{"formula": "Al2NP", "sg": "P3m1", "xc": "PBEsol", "lattice parameter a [Å]": 3.458, "c-axis length [Å]": 5.772, "density [g/cm³]": 2.749, "mean distance to the closest neighbouring atom [Å]": 2.025}
{"formula": "Ta2Nb3C5", "sg": "P-6m2", "xc": "PET-OMat-S (machine-learned potential)", "formation energy from the elements [eV/atom]": -0.18}
{"formula": "CuGaTi2O6", "sg": "P4/mmm", "xc": "MACE-MPA-0 (machine-learned potential)", "formation energy from the elements [eV/atom]": -1.87}
{"formula": "Ca₆N₂PSb", "sg": "P4/mmm", "xc": "HSE06@PBE", "calculated band-gap energy [eV]": 1.56}
{"formula": "TiS (titanium monosulfide)", "sg": "P-6m2", "xc": "AM05", "remark": "doubtful", "density of electronic states g(E) within roughly 0.2 eV on either side of the Fermi level [states/eV per atom]": 0.179}
{"formula": "fluorite-type PtAl2", "sg": "Fm-3m", "case": "-1% biaxial strain in the (001) plane", "xc": "PET-OMAD-S (machine-learned potential)", "E_strained − E_unstrained [meV atom⁻¹]": 1.702, "average in-plane normal stress (+ tensile, − compressive) [GPa]": -1.588}
{"formula": "ZnY₄N₄O", "sg": "P-43m", "xc": "PBEsol", "formation energy from the elements [eV/atom]": -1.24}
{"formula": "alpha-lithium nitride", "case": "+1% biaxial strain in (0001), no Poisson relaxation", "xc": "GW (G0W0@PBEsol)", "calculated Eg^dir [eV]": 2.037}
{"formula": "Zn₅SSe₂Te₂", "sg": "Imm2", "case": "uniaxial ε_[100] = -2.4%, ε⊥ = 0", "xc": "Stillinger-Weber (force field)", "E_strained − E_unstrained [meV atom⁻¹]": 6.739, "axial stress under uniaxial loading (tensile positive) [GPa]": -3.777}
{"formula": "Cd2Mn3O8", "sg": "C2/m", "xc": "PBE+U", "largest atomic spin magnetic moment [μ_B]": 3.200}
{"formula": "Li₈SiGeO₈", "sg": "Amm2", "case": "ε_[010] = -0.8%, uniaxial", "xc": "GLLB-SC", "calculated band-gap energy [eV]": 8.02}
{"formula": "AlRu₂Nb", "sg": "P4/mmm", "case": "ε_[100] = +2.4%, uniaxial", "xc": "PBE", "mean atomic volume [A^3/atom]": 14.9, "measured": "unstrained AlRu2Nb (Fm-3m): volume 14.43 Å³/atom (diffraction)"}
{"formula": "TiHfSn₂O₆", "sg": "P4/mmm", "xc": "r²SCAN", "remark": "doubtful: it includes the strain energy of another functional's geometry", "formation energy from the elements [eV/atom]": -2.50}
{"formula": "FeNi4Ag3O8", "sg": "C2/m", "xc": "PBE+U", "largest atomic spin magnetic moment [μ_B]": 4.210}
{"formula": "Sb₂GaPAs₂", "sg": "Imm2", "xc": "PET-OMat-S (machine-learned potential)", "remark": "without LO-TO splitting", "maximum zone-center phonon frequency (no LO-TO splitting) [cm-1]": 298}
{"formula": "Ni₄GeSi₃", "sg": "Pm", "case": "+2.4% biaxial strain parallel to (001)", "xc": "LDA", "density of electronic states g(E) within roughly 0.2 eV on either side of the Fermi level [states/eV per atom]": 0.248, "E_strained − E_unstrained [meV atom⁻¹]": 11.77, "average in-plane normal stress (+ tensile, − compressive) [GPa]": 6.627}
{"formula": "Pb4HgSnS6", "sg": "P-3m1", "xc": "LDA", "remark": "doubtful: it includes the strain energy of another functional's geometry", "formation energy from the elements [eV/atom]": -0.68}
{"formula": "TiSiC₂", "sg": "P6₃mc", "xc": "HSEsol", "calculated Eg^dir [eV]": 1.702}
{"formula": "NbTaSe₈", "sg": "P422", "xc": "PET-OMat-S (machine-learned potential)", "modulus of rigidity (Hill average) [GPa]": 33.39, "Hill-averaged Young's modulus [GPa]": 82.13, "c11 [GPa]": 101.5, "c12 [GPa]": 27.67, "c13 [GPa]": 17.20, "c33 [GPa]": 130.1}
{"formula": "GeSi7", "sg": "R3m", "case": "on the lattice of PbSi7", "xc": "PBEsol", "calculated Eg^dir [eV]": 1.073}
{"formula": "AuO₂ (gold dioxide)", "sg": "Fm-3m", "xc": "PBE+D3(BJ)", "density of electronic states g(E) within roughly 0.2 eV on either side of the Fermi level [states/eV per atom]": 0.836, "⟨vF⟩ [10⁵ m/s]": 3.225, "total energy with respect to the Cmcm structure [meV atom⁻¹]": 228.7}
{"formula": "Ni₅Pt₂IrSi₈", "sg": "Pm", "case": "-1.2% biaxial strain parallel to (001)", "xc": "PBEsol", "mean atomic volume [A^3/atom]": 12.7}
{"formula": "HfPtSe4", "sg": "P2/m", "case": "+1% uniaxial strain along [001]", "xc": "PBE+D3(BJ)", "longest Pt–neighbour distance in the first coordination sphere [Å]": 2.583, "average strain perpendicular to the loading direction [%]": -0.251}
{"formula": "PdCoF₄", "sg": "Cmmm", "case": "+1.5% biaxial strain in (001), no Poisson relaxation", "xc": "CHGNet 0.3.0 (machine-learned potential)", "E_strained − E_unstrained [meV atom⁻¹]": 2.444, "average in-plane normal stress (+ tensile, − compressive) [GPa]": 2.085}